Computed values

DFT (PBEsol) run on ZrCo3B2 (P6/mmm, No. 191), [11-20] axis strained uniaxially by -1% finished: mean atomic volume = 10.0 Å3/atom [expt.: unstrained ZrCo3B2 (P6/mmm): volume 10.39 Å³/atom (diffraction)]
DFT (r2SCAN) run on Li2Sn2C3 (R3m, No. 160), pressure: 2 GPa finished: density of states N(E) averaged over approximately EF ± 0.2 eV = 0.298 states/eV per atom
DFT-LDA run on ScHF2 (P4/mmm) finished: computed min. direct gap = 2.744 eV
LAK run on InGa5P6 (Cm) (remark: doubtful: it includes the strain energy of another functional's geometry) finished: formation energy from the elements = -0.53 eV per atom
DFT (PBE) run on PbCuPF (P4/mmm, No. 123) finished: lowest ω_opt(Γ) (< 0 if imaginary) = -98.08 cm^-1
HSE06@PBE run on ordered In0.5Ga0.5P (Cm, No. 8) finished: computed band gap Eg = 1.86 eV [expt.: In0.5Ga0.5P (alloy, F-43m): band gap 1.9 eV (295 K)]
DFT (r2SCAN) run on VHf2NbO8 (I-4, No. 82), constrained to the AlHf2NbO8 lattice (remark: doubtful) finished: maximum atom-resolved spin moment = 1.486 μB
DFT (PBEsol) run on TiIr3O8 (C2/m, No. 12), pressure: 5 GPa finished: lattice parameter a = 8.954 Å, b-axis length = 6.167 Å, length of lattice vector c = 4.492 Å, ρ_calc = 10.07 g/cm3, average distance from each atom to its closest neighbor = 1.942 Å, shortest center-to-vertex distance in the Ir coordination polyhedron = 1.938 Å
EAM (force field) run on NiCu3 (Cmmm, No. 65), pressure: 1.5 GPa finished: mean atomic volume = 11.7 Å3/atom
DFT (PBE) run on NiSi (Pmmn, No. 59), +3.6% uniaxial deformation along [010], cell otherwise fixed finished: average distance from each atom to its closest neighbor = 2.358 Å, shortest center-to-vertex distance in the Si coordination polyhedron = 2.358 Å, d_max from Si to its first coordination shell = 2.721 Å
rev-vdW-DF2 run on As2SiWO8 (Pm) finished: mean atomic volume = 14.8 Å3/atom
DFT (PBE) run on WSe3 (Pm-3m) finished: formation energy from the elements = 0.26 eV per atom
PET-OMAD-S (machine-learned potential) run on Hf2Ti3VN6 (Cm, No. 8) finished: formation energy from the elements = -1.81 eV per atom
DFT (PBEsol) run on KO3Br (R3m, No. 160), [1-100] axis strained uniaxially by +2.4% finished: average high-frequency dielectric constant = 2.736, static refractive index n(0) averaged over directions = 1.654 [expt.: unstrained KO3Br (trigonal, R3m): refractive index 1.678 (at 589 nm, in the basal plane)]
LAK run on NbTi2W3N6 (P3m1, No. 156) (remark: doubtful: it includes the strain energy of another functional's geometry) finished: formation energy from the elements = -0.75 eV per atom
DFT (PBEsol) run on Sb2SeTe2, ultrathin sheet, in-plane εxx = εyy = -1% finished: ΔE vs. the undeformed cell = 1.922 meV/atom, avg. in-plane σ2D (tension > 0) = -0.875 N/m
PET-MAD-S 1.6 (machine-learned potential) run on Hg3InGa2C3 (P-62m) finished: mean atomic volume = 17.8 Å3/atom
mBJ run on LiNbS3 (R3c, No. 161), (0001)-plane biaxial strain: +1.5% (remark: doubtful: the result may have an error that comes from the set-up or the analysis) finished: me* = 0.61 m₀
PET-OMat-S+D3(BJ) (machine-learned potential) run on In5GaTe2Se4 (P3m1), +1% uniaxial strain along [11-20] finished: mean atomic volume = 30.4 Å3/atom
DFT (PBEsol) run on ilmenite-type ZnSnO3, (0001)-plane biaxial strain: +1% finished: me* = 0.18 m₀
DFT (PBE) run on ilmenite-type MnSnO3, (0001)-plane biaxial strain: -0.75% finished: magnetic moment = 0.00 μB per atom
DFT (PBE) run on HfSn2S4Se2, sheet, +2.4% biaxial strain in its plane (remark: doubtful) finished: CBM depth below vacuum = 5.79 eV
DFT-LDA run on ZrSn2S6, ultrathin sheet, constrained to the TiSn2S6 lattice finished: CBM depth below vacuum = 5.87 eV
DFT (r2SCAN) run on Mn3VO4F3 (R3) finished: magnetic moment = 0.00 μB per atom